B2 RuAl (space group Pm-3m); r2SCAN, at 300 K with vibrations; V/N 13 Å^3/atom; vs experiment: volume = 13.39 Å³/atom (diffraction)
Cr2GaC (space group P63/mmc); vdW-DF3-opt2; heat of formation -0.2 eV per atom
tetragonal thallium monoselenide, on the r2SCAN+rVV10 structure; evGW0; computed smallest direct band-gap energy Eg,dir 1.40 eV; vs experiment: smallest direct gap = 0.99 eV (in the basal plane, polarised optical measurement)
lanthanum rhodium oxide (space group Pnma); DFT-r2SCAN; V/N 13 Å^3/atom; vs experiment: volume = 12.43 Å³/atom (294 K, diffraction)
CsCeCdSe3 (space group Cmcm); HSEsol; V/N 33 Å^3/atom; vs experiment: volume = 32.91 Å³/atom (153 K, diffraction)
NaCl-type ytterbium(III) phosphide; BLYP; net magnetization 0.0 μB per atom
cotunnite-type tin dichloride (space group Pnma), on the r2SCAN+rVV10 structure; an optimally tuned hybrid with spin-orbit coupling; computed smallest direct band-gap energy Eg,dir 4.86 eV; vs experiment: band gap = 3.9 eV (300 K, diffuse reflectance)
lithium nickel phosphate (space group Pnma); r2SCANh (remark: in its own antiferromagnetic order); net magnetization 0.0 μB per atom
EuF2 (space group Fm-3m); r2SCAN0 (remark: without LO-TO splitting); highest optical phonon frequency at Γ 290 cm-1
gamma-tungsten oxide (W18O49); DFT-PBEsol; lattice constant a 14.055 angstrom; b lattice parameter 3.789 angstrom; unit cell dimension c 17.716 angstrom; β 110.58 deg; vs experiment: a = 18.334, b = 3.786, c = 14.044 Å (diffraction structure determination, on the paper's own axes)
CsCl-type thallium monobromide; r2SCAN+rVV10; longitudinal sound velocity 2.41 km/s; transverse sound velocity 1.26 km/s; ΘD 134 K; vs experiment: longitudinal speed of sound = 2.133 km/s (CsCl type, single crystal, 293 K, Hill average of single-crystal constants, ultrasonic pulse), transverse speed of sound = 1.096 km/s (CsCl type, single crystal, 298 K, Hill average of single-crystal constants, ultrasonic pulse), Debye temperature = 116 K (cubic, single crystal)
chalcopyrite silver thioaluminate; vdW-DF2; heat of formation -1.0 eV per atom
TmAu3 (space group Pmmn); DFT-PBEsol; heat of formation -0.8 eV per atom
orthorhombic perovskite scandium orthoaluminate; RPBE; lattice constant a 5.290 angstrom; b lattice parameter 7.385 angstrom; unit cell dimension c 5.007 angstrom; vs experiment: a = 5.232, b = 7.204, c = 4.937 Å (diffraction, on the paper's own axes)
T′-Nd2CuO4 (space group I4/mmm); BLYP (remark: 4f moments left out); net magnetization 0.0 μB per atom
GdRh (space group Pm-3m); DFT-HSE06; lattice constant a 3.457 angstrom; vs experiment: a = 3.442 Å (CsCl type)
CaC2-type LuC2 (space group I4/mmm); RPBE; lattice constant a 3.613 angstrom; unit cell dimension c 6.080 angstrom; vs experiment: a = 3.563, c = 5.964 Å (diffraction)
rubidium graphite (space group Fddd); vdW-DF2; lattice constant a 4.983 angstrom; b lattice parameter 8.629 angstrom; unit cell dimension c 23.696 angstrom; vs experiment: a = 4.94, c = 22.73 Å (KC8 type, on the paper's own axes)
BaLa2ZnO5 (space group I4/mcm); DFT-HSE06; lattice constant a 6.892 angstrom; unit cell dimension c 11.591 angstrom; vs experiment: a = 6.91, c = 11.598 Å (tetragonal, x-ray powder Rietveld refinement)
orthorhombic copper metagermanate; HSEsol (remark: in its own antiferromagnetic order); net magnetization 0.0 μB per atom
rock-salt lithium hydride; B3LYP; heat of formation -0.5 eV per atom; vs experiment: formation enthalpy = -91 kJ/mol, or -0.472 eV/atom (NaCl type, 298 K)
C15 NbCr2; vdW-DF3-opt2; V/N 14 Å^3/atom; vs experiment: volume = 14.13 Å³/atom (diffraction)
elemental chromium (space group Im-3m); HSEsol; bulk modulus B 110 GPa; vs experiment: bulk modulus = 160.1 GPa (293 K)
indium trifluoride (space group R-3c); vdW-DF2; computed band gap Eg 3.7 eV; vs experiment: band gap = 8.2 eV
CaC2-type gadolinium dicarbide; optB86b-vdW; spin magnetic moment of Gd 6.82 μ_B
dicobalt silicate (space group Pnma); r2SCAN+U; bulk modulus B 150 GPa; vs experiment: bulk modulus = 148.2 GPa (ultrasonic resonance)
CuAs2O4 (space group P42/mbc); r2SCAN+rVV10 (remark: with HSE06's ε∞); top Γ-point phonon frequency ν_max with the long-range dipole-dipole (LO-TO) correction 785 cm-1
spinel nickel(II) chromite (space group Fd-3m); PBE+U; bulk modulus B 170 GPa; vs experiment: NiCr2O4 (I41/amd): bulk modulus = 183 GPa (powder, 300 K, synchrotron XRD in helium-loaded diamond-anvil cell)
cubic Laves phase NbCo2; vdW-DF-cx; V/N 12 Å^3/atom; vs experiment: volume = 12.95 Å³/atom (diffraction)
C14 YOs2 (space group P63/mmc); revTPSS; heat of formation -0.2 eV per atom; vs experiment: formation enthalpy = -74.4 kJ/mol (powder, direct synthesis calorimetry at 1473 K)
geikielite (magnesium titanium trioxide); r2SCAN0; computed smallest direct band-gap energy Eg,dir 6.52 eV; vs experiment: band gap = 3.7 eV (geikielite)
seligmannite PbCuAsS3; r2SCAN-L; V/N 23 Å^3/atom; vs experiment: volume = 22.44 Å³/atom (diffraction)